HSE06 gives Y$_3$Ru (Pnma, orthorhombic) a computed band gap of 0.00 eV.
AM05 gives the (11-20) surface of InGaN2 (P3m1) (10.1 Å film) a computed band gap of 0.80 eV. As measured, In0.5Ga0.5N (alloy, wurtzite, P63mc) has a band gap of 1.75 eV (film, 295 K, optical absorption).
HSE06 gives a (110) surface slab of KF (about 11 Å thick, with Na for the outermost K) a computed band gap of 6.49 eV.
HSE06 gives the (11-20) surface of InScO3 (R3c) (5.5 Å film) a computed band gap of 3.26 eV.